Calculated properties

We ran GGA-PBEsol on Ca8N2Sb2TeSe (Amm2) and found that its bulk elastic modulus is 51 GPa.
We ran GGA-PBEsol on Pt$_4$Mn (No. 87) and found that its magnetic moment is 0.8 μB/atom.
We ran HISS on aluminium(II) oxide (No. 139) and found that its calculated band gap E$_g$ is 4.0 eV.
When SnIn$_2$S (No. 122) (+1.5% biaxial strain parallel to (001), zero out-of-plane strain) is calculated with PET-OMat-S (machine-learned potential), the elastic strain energy is 3.325 meV atom⁻¹ and the average in-plane stress (σ$_{xx}$ + σ$_{yy}$)/2 (tensile > 0) is 1.076 GPa.
We ran SevenNet-0 (machine-learned potential) on KSeO2F (P21/m) and found that its atomic volume is 20 Å3/atom.
We ran rVV10 on Pt$_8$Zr$_3$Hf (No. 71) (remark: doubtful: it includes the strain energy of another functional's geometry) and found that its enthalpy of formation is -1.0 eV/atom.
When SrCa4O5 (C2/m) (+1.6% biaxial strain in the (001) plane) is calculated with MACE-MPA-0 (machine-learned potential), the elastic strain energy is 4.960 meV atom⁻¹ and the average in-plane stress (σ$_{xx}$ + σ$_{yy}$)/2 (tensile > 0) is 3.226 GPa.
We ran vdW-DF2 on VW$_3$N$_4$ (No. 156) and found that its magnetic moment is 0.1 μB/atom.
When Nb$_3$W$_4$ (No. 166) (with the lattice vectors of Ta$_4$Nb$_3$) is calculated with HSE, the calculated band gap E$_g$ is 0.0 eV.
When gallium monoarsenide (No. 107) is calculated with LDA, the atomic volume is 19 Å3/atom. In the lab, GaAs (F-43m) shows a volume of 22.59 Å³/atom (diffraction).
When AlCuPt$_2$Co$_2$ (No. 99) is calculated with MACE-MPA-0 (machine-learned potential), the lowest Γ-point phonon frequency excluding acoustic modes (imaginary reported as negative) is 69.11 1/cm.
When MoLi$_3$O$_3$F$_3$ (No. 146) (under 3 GPa pressure) is calculated with HSE, the calculated band gap E$_g$ is 5.7 eV.